r2SCAN gives rock-salt YSe (Fm-3m) an a-axis lattice constant of 5.759 Å. Measurements on it find a = 5.701 Å (powder X-ray diffraction).
optB88-vdW predicts that orthorhombic N5 Sc3 Y2(010) surface (Immm) (9.3 Å film) has an electron affinity (EA) of 3.4 eV.
r2SCAN+SOC gives the (001) surface of NaTl (Fd-3m) (9.6 Å film) a WF of 3.0 eV.
r2SCAN+D3(BJ) gives a 2D slab of 3R-GaSe (2 layers) a computed minimum vertical band gap of 2.001 eV. In the lab, GaSe (R3m) shows a band gap of 3.5 eV (film, doped, 1 layer, 77 K, Scanning tunnelling spectroscopy).
PBE predicts that trigonal ordered W<sub>0.5</sub>Mo<sub>0.5</sub>C (P-3m1) has an E<sub>form</sub> of 0.0 eV atom⁻¹.
r2SCAN predicts that trigonal Mo1 N2 Ta1 (P3m1) (remark: doubtful: it includes the strain energy of another functional's geometry) has an E<sub>form</sub> of -0.8 eV atom⁻¹.
rev-vdW-DF2 predicts that tetragonal Cu1 O2 Sn1 (P4mm) has a mean atomic volume of 16 Å^3/atom.
non-SCC DFTB (tight binding) predicts that alpha-quartz SiO<sub>2</sub> has a mean atomic volume of 12 Å^3/atom. Experimentally, it has a volume of 13.03 Å³/atom (diffraction).
PBEsol gives SrCaC2H4O6Cl2 (Cm) (remark: doubtful) a m<sub>h</sub>* (harmonic average over directions) of 3.175 m₀.
LDA predicts that orthorhombic ordered Hf<sub>2</sub>ZrAl<sub>0.75</sub>Ga<sub>0.25</sub> (Fmm2) has a mean atomic volume of 20 Å^3/atom.
PBE predicts that LaRu2As2 (I4/mmm) (remark: doubtful: it includes the strain energy of another functional's geometry) has an E<sub>form</sub> of -0.7 eV atom⁻¹.
MACE-MPA-0 (machine-learned potential) gives monoclinic Ge1 Si5 (C2/m) an E<sub>form</sub> of 0.0 eV atom⁻¹.
PBE predicts that a neutral Mo vacancy in trigonal ordered W<sub>0.75</sub>Mo<sub>0.25</sub>N (P3m1) (32-atom cell, from the pure elements) has a formation enthalpy of 1.4 eV.
PET-OMat-S (machine-learned potential) gives orthorhombic ordered Zr<sub>0.5</sub>Ti<sub>0.5</sub>Si(100) surface (Pmn2<sub>1</sub>) (3.7 Å film) an E<sub>surf</sub> of 1.8 J m-2.
PBE+D3(BJ) predicts that a sheet of TiSeTe (R3m) (2 layers) has a WF of 5.2 eV.
LAK gives monoclinic ordered Ta<sub>0.5</sub>Nb<sub>0.5</sub>P (Pc) a mean atomic volume of 16 Å^3/atom.